Calculated properties

formula, symmetry, functional, volume [Å³/atom], observed
Cs15AgCa16I16Br32, #8, r2SCAN0, 39, -
WTeSe, P63mc, r2SCAN+rVV10, 23, -
Ag2BeSnO4, #82, r2SCAN+rVV10, 13, -
LaNi2H6, P6/mmm, r2SCAN, 8, -
Nd(NH2SO3)3·2H2O, P-1, r2SCAN+D4, 10, -
Mg3Sc2Hf3O3N5, P4/mmm, r2SCAN, 11, -
(NH4)6Rb3TlMg9RuF30, P1, HSE06, 9, -
Rh6Sn5B2, #189, r2SCAN, 16, volume 15.92 Å³/atom (diffraction)
CsPtGa2, #164, r2SCAN+rVV10, 30, -
AgGePH3Br3, #160, HSE06, 24, -
Li3Sb4O12, #2, r2SCAN+rVV10, 12, -
CsSr3Mg7Al9N16, #1, r2SCAN, 12, -
PdCu3As, P21/m, r2SCAN, 13, -
Ni3GaGe2Si3, Imm2, revTPSS, 14, -
RbHf9N10, P63/mmc, r2SCAN, 12, -
Co3Ni2Pt4, #12, r2SCAN, 13, -